{"compound": "trigonal Te", "method": "vdW-DF2", "remark": "doubtful: it relaxed to a cell whose proportions differ from the given one's by over 8%; without LO-TO splitting", "highest zone-center phonon frequency [cm-1]": 117, "observed": "highest zone-centre phonon = 144 cm⁻¹ (crystalline tellurium (helical chains), Raman spectroscopy)"}
{"compound": "cubic PbGaV6", "space_group": "Pm-3, #200", "method": "DFT (PBE)", "volume [Å³/atom]": 14.9}
{"compound": "WNi", "space_group": "R-3m", "method": "DFT (PBEsol)", "volume [Å³/atom]": 13.3}
{"compound": "tetragonal TiHfSr2O6", "space_group": "I4/m, #87", "method": "r2SCAN meta-GGA", "remark": "doubtful: it includes the strain energy of another functional's geometry", "formation energy [eV/atom]": -3.60}
{"compound": "trigonal AlBaSiH", "space_group": "P3m1, #156", "system": "biaxially strained by +0.5% in the (0001) plane", "method": "PET-MAD-S 1.6 (machine-learned potential)", "energy relative to the unstrained cell [meV/atom]": 0.403, "mean in-plane stress, positive in tension [GPa]": 0.610}
{"compound": "PbNbCSn", "space_group": "P3m1", "system": "on the lattice of PbTiCSn", "method": "DFT (PBE)", "density of states within about 0.2 eV of the Fermi level [states/eV per atom]": 0.786}
{"compound": "monoclinic CdCa5O6", "space_group": "Cm, #8", "system": "uniaxial strain ∥ [100]: +1.5%", "method": "DFT (PBEsol)", "remark": "doubtful", "hole mass (harmonic mean over directions) [m_e]": 2.106}
{"compound": "β-NiZn", "space_group": "Pm-3m", "system": "-3.6% uniaxial strain along [001], other dimensions held", "method": "DFT (PBE)", "mean distance to the nearest neighbour [Å]": 2.470, "shortest distance from Ni to its first shell of neighbours [Å]": 2.470, "longest distance from Ni to its first shell of neighbours [Å]": 2.470}
{"compound": "monoclinic AlGa5P6", "space_group": "Cm, #8", "system": "biaxially strained by +3% in the (001) plane", "method": "DFT (PBEsol)", "mean electron effective mass [m_e]": 0.30}
{"compound": "hexagonal AgCo4Rh", "space_group": "P-6, #174", "method": "revPBE", "remark": "doubtful: it includes the strain energy of another functional's geometry", "formation energy [eV/atom]": 0.22}
{"compound": "rhombohedral BiAu5", "space_group": "R32, #155", "method": "PET-OMAD-S (machine-learned potential)", "formation energy [eV/atom]": 0.05}
{"compound": "tetragonal NbTaHfN3", "space_group": "I4mm, #107", "method": "SevenNet-l3i5 (machine-learned potential)", "remark": "doubtful: it relaxed to a cell whose proportions differ from the given one's by over 8%", "volume [Å³/atom]": 11.6}